First-principles data

Lu7Y8RuO32(20-1) surface (space group Cm, #8) | DFT-r2SCAN | surface formation energy 1.11 J m⁻²
PdLaSbO6 (space group P312, #149) | DFT-r2SCAN | volume per atom 13.8 Å³/atom
CdSiP2(102) surface (space group I-42d, #122) | DFT-r2SCAN | surface formation energy 0.83 J m⁻²
chalcopyrite CdGeP2 (space group I-42d, #122) | DFT-r2SCAN | density 4.57 g/cm³ | decomposition energy (negative if stable) -18 meV per atom | crystal binding energy relative to isolated atoms 3.10 eV/atom; vs experiment: density = 4.66 g/cm³ (298 K, X-ray)
Pd2ErGe(110) surface (space group Pnma, #62) | DFT-r2SCAN | surface formation energy 1.30 J m⁻²
SrPtSi3 (space group I4mm), (103) surface | DFT-r2SCAN | surface formation energy 1.07 J m⁻²
Ba4AlSi3 (space group Pmm2) | DFT-r2SCAN (remark: the magnetic order is undecided) | magnetic moment 0.09 μB per atom
famatinite-type Cu3AsSe4 | DFT-r2SCAN | enthalpy of formation -0.19 eV/atom; vs experiment: formation enthalpy = -146.3 kJ/mol, or -0.1895 eV/atom (powder, 298 K, EMF)